Computed values

When LaAlO3 (space group Imma) is calculated with DFT (r2SCAN) (remark: doubtful: it includes the strain energy of another functional's geometry), the total energy with respect to the Pm3̄m structure is -1.86 meV atom⁻¹.
When a sheet of MnGaAlS4 (on the lattice of MnGaAlSe4) is calculated with DFT (PBEsol), the total magnetic moment per atom is 0.65 Bohr magnetons per atom.
We ran DFT (PBEsol) on tetragonal rutile tin dioxide and found that its E_f is -1.78 eV atom⁻¹. In the lab, SnO2 (P42/mnm) shows a formation enthalpy of -138.8 kcal/mol (rutile).
We ran DFT (PBE) on Mn₂SrAs₂ (space group P3̄m1, No. 164) (-0.8% biaxial strain in the (0001) plane) and found that its largest atomic spin magnetic moment is 3.550 μB, its energy difference ΔE with respect to the unstrained lattice is 1.334 meV atom⁻¹ and its half-trace of the in-plane stress tensor (compression negative) is -0.861 GPa. When unstrained Mn2SrAs2 (trigonal CaAl2Si2-type, P-3m1) is measured, the ordered moment is 3.6 μB (for Mn, neutron diffraction).
We ran DFT (PBEsol) on delafossite copper aluminum oxide (space group R3̄m, No. 166) and found that its min. optical phonon freq. at Γ (imag. as negative) is 154.8 cm⁻¹ and its ε∞ (isotropic average) is 5.652. In the lab, it shows an electronic permittivity of 3.6 (single crystal, along c, refractive index from interference fringes).
When α-quartz silica (+1% biaxial strain in the (0001) plane) is calculated with DFT (PBE), the energy difference ΔE with respect to the unstrained lattice is 0.344 meV atom⁻¹ and the half-trace of the in-plane stress tensor (compression negative) is 0.793 GPa.
We ran optB86b-vdW on Al3O4 (space group Imma) and found that its calculated band gap Eg is 0.00 eV.
We ran PBE+D3(BJ) on Ga₂B₄N₅As (space group P3m1, No. 156) and found that its E_f is -0.47 eV atom⁻¹.
We ran DFT (LDA) on scandium niobate (space group P4̄m2, No. 115) and found that its E_f is -3.41 eV atom⁻¹.
We ran DFT (LDA) on Rb4STe (space group R-3m) and found that its E_f is -1.17 eV atom⁻¹.
We ran DFT (PBEsol) on titanium dioxide (space group Fm3̄m, No. 225) (on the lattice of HfO2) and found that its min. optical phonon freq. at Γ (imag. as negative) is -239.4 cm⁻¹.
We ran DFT (PBE) on ordered Ga₀.₅Al₀.₅N (space group R3m, No. 160) and found that its min. optical phonon freq. at Γ (imag. as negative) is 177.6 cm⁻¹, its ε∞ (isotropic average) is 5.223, its isotropically averaged refractive index n(λ → ∞) is 2.285 and its birefringence (ne − no) is -0.002. Measurements on Ga0.5Al0.5N (alloy, P63mc) find an electronic permittivity of 4.4 (film, in the basal plane, infrared ellipsometry).
When In₂CuLiSe₄ (space group I4̄, No. 82) (-3.6% biaxial strain in the (001) plane, other dimensions held) is calculated with PET-OMAD-S (machine-learned potential), the min. optical phonon freq. at Γ (imag. as negative) is 43.85 cm⁻¹.
We ran DFT (r2SCAN) on Ga₆PN₅ (space group P31m, No. 157) (+1.5% biaxial strain in the (0001) plane, other dimensions held) and found that its calculated Eg^dir is 1.628 eV.
We ran DFT (r2SCAN) on a nanosheet of carbon (+0.75% uniaxial strain in its plane, at right angles to a shortest lattice vector) and found that its energy difference ΔE with respect to the unstrained lattice is 1.412 meV atom⁻¹ and its σ2D (uniaxial, tensile positive) is 2.662 N/m.
We ran DFT (r2SCAN) on a nanosheet of hafnium tritelluride (remark: doubtful: the k-mesh, or the interpolation on it, may be too coarse) and found that its min. optical phonon freq. at Γ (imag. as negative) is -109.1 cm⁻¹.